Calculated properties

formula & symmetry & case & experimental value & functional & remark & volume per atom [A^3/atom] \\
\hline
monoclinic Al1 Ga2 Hf1 Zn3 & C2/m, no. 12 & C2/m-ordered, unlike-pair fraction 67% & - & PET-MAD-S 1.6 (machine-learned potential) & - & 17.8 \\
cubic N1 Sc2 Ti6 & Fm$\bar{3}$m, no. 225 & uniaxial [001] strain of +1.5% & - & CHGNet 0.3.0 (machine-learned potential) & - & 17.0 \\
trigonal S6 Se4 Sn3 Ti2 & P3m1, no. 156 & - & - & vdW-DF2 & - & 25.6 \\
tetragonal ordered Ge$_{0.5}$Si$_{0.5}$O$_2$ & I4$_1$md, no. 109 & (001)-plane biaxial strain: -3% & - & PBEsol & - & 8.3 \\
ZrS & P4/nmm & +1% uniaxial strain along [100] & unstrained ZrS (P4/nmm): volume 19.88 Å³/atom (diffraction) & vdW-DF3-opt1 & - & 17.6 \\
CHI3 & P63 & at 3 GPa & - & HSE06+D3 & - & 25.1 \\
trigonal Co5 Ni1 Pd4 & P3m1, no. 156 & uniaxial [1$\bar{1}$00] strain of +2% & - & PBEsol & - & 12.4 \\
triclinic Ga1 Nb1 O4 & P1, no. 1 & - & Ga1 Nb1 O4 (C2): volume 12.59 Å³/atom (diffraction) & r²SCAN & - & 12.7 \\
open-framework Si (Si24) & - & uniaxial [001] strain of +1.6% & unstrained Si (Fd-3m): volume 20.02 Å³/atom (300 K, diffraction) & GFN1-xTB (tight binding) & - & 23.9 \\
seifertite (SiO2) & Pbcn & - & SiO2 (P3221): volume 13.03 Å³/atom (diffraction) & HSE06 & - & 7.6 \\
corundum-type Mg$_4$Ta$_2$O$_9$ & - & - & volume 10.82 Å³/atom (diffraction) & MACE-MPA-0 (machine-learned potential) & - & 11.2 \\
monoclinic Al2 Co1 Pt1 & P2$_1$, no. 4 & uniaxial [100] strain of +1.5% & - & PET-OMat-S (machine-learned potential) & - & 13.6 \\
K2TlPO4 & Imm2 & -1.5% biaxial strain in the (001) plane & - & HSE06 & - & 17.3 \\
rhombohedral Bi1 Se3 Sn1 & R$\bar{3}$, no. 148 & (0001)-plane biaxial strain: +1.6% & - & HSE06+D3 & - & 30.4 \\
tetragonal Nb1 Ru5 Si4 & P4/mmm, no. 123 & - & - & HSE06 & - & 12.8 \\
triclinic C$_{20}$H$_{16}$Cl$_4$Cu$_4$N$_4$ & P$\bar{1}$, no. 2 & - & volume 11.92 Å³/atom (293 K, diffraction) & r²SCAN+D3(BJ) & - & 11.1 \\
tetragonal Pb4 S2 Sn1 Te3 & I4mm, no. 107 & - & - & PET-OMAD-S (machine-learned potential) & - & 30.0 \\
rhombohedral ordered Ge$_{0.5}$Sn$_{0.5}$S$_{0.5}$Te$_{0.5}$ & R3m, no. 160 & - & - & HSE06 & - & 26.4 \\
rhombohedral Li7 Nb1 O6 & R3, no. 146 & (11$\bar{2}$0)-plane biaxial strain: +1% & - & PBEsol & - & 9.3 \\
C4H10NO5Re & Pca21 & at 1.5 GPa & C4H10NO5Re (Pca21) at ambient pressure: volume 9.40 Å³/atom (100 K, diffraction) & rVV10 & - & 8.7 \\
Pb2HgS2Cl2 & C2/m & - & - & SevenNet-l3i5 (machine-learned potential) & - & 32.3 \\
orthorhombic ordered Cd$_{0.25}$Hg$_{0.75}$S$_{0.25}$Te$_{0.75}$ & Amm2, no. 38 & (001)-plane biaxial strain: +2% & - & MACE-MPA-0 (machine-learned potential) & - & 34.7 \\
hexagonal Al3 Pt1 Ti2 & P6$_3$/mmc, no. 194 & - & - & EAM (force field) & doubtful: it relaxed to a cell whose proportions differ from the given one's by over 8% & 16.6 \\
cubic F6 Ga1 Y1 & Fm$\bar{3}$m, no. 225 & - & - & revPBE0 & - & 17.1 \\
tetragonal Al5 Co4 Ta1 & P4/mmm, no. 123 & (001)-plane biaxial strain: -0.5% & - & r²SCAN+rVV10 & - & 12.1 \\
orthorhombic Ge1 Lu1 & Cmcm, no. 63 & - & - & PET-MAD-S 1.6 (machine-learned potential) & - & 20.8 \\
chalcopyrite AgInTe$_2$ & - & - & volume 33.02 Å³/atom (diffraction) & r²SCAN & - & 34.1 \\
pyrite-type PbO2 & Pa-3 & -0.5% biaxial strain in the (001) plane & unstrained PbO2 (P42/mnm): volume 13.88 Å³/atom (diffraction) & MACE-MPA-0 (machine-learned potential) & - & 13.5 \\
cubic Al1 Ir2 Nb1 & Fm$\bar{3}$m, no. 225 & - & - & BLYP & - & 16.2 \\
tetragonal Au1 Co2 Sn1 & P4/mmm, no. 123 & (100)-plane biaxial strain: -1% & - & PET-OMat-S (machine-learned potential) & - & 14.5 \\
tetragonal Bi1 Lu1 O4 & I4$_1$/amd, no. 141 & - & - & PET-MAD-S 1.6+D3(BJ) (machine-learned potential) & - & 14.7 \\
rhombohedral Ba1 La1 N1 O1 & R3m, no. 160 & (0001)-plane biaxial strain: -0.8% & - & HSE06 & - & 19.5 \\